First-principles data

- La4CoO8 [Cmmm, orthorhombic]: r²SCAN+U density 6.88 g/cm³, energy above the lowest-energy combination of other phases 66 meV per atom
- (22-43)-oriented Li6Pd2Si surface [R-3m, rhombohedral]: r²SCAN surface energy σ 0.9 J m-2
- NbMnSi [P-62m, hexagonal]: r²SCAN mean atomic volume 14 Å³ per atom [expt.: volume = 14.07 Å³/atom (diffraction)]
- Th3Sn2N2 [C2/m, monoclinic]: r²SCAN+rVV10 computed electronic band gap 0.0 eV
- Ca2NBr [R-3m]: AFQMC on cohesion (with the RPA's size correction) atomisation energy per atom calculated with AFQMC 4.052 eV per atom, relative correlation contribution to the cohesive energy 39 %
- Ba2HOI [Cmme, orthorhombic]: diffusion Monte Carlo on cohesion (with LDA's fixed nodes) DMC cohesive energy 4.12 eV per atom
- BaSrMgTeO6 [F-43m, cubic]: r²SCAN incompressibility 131 GPa
- Ca3Si2P4 [P21/c, monoclinic]: r²SCAN ΔHf -1.0 eV per atom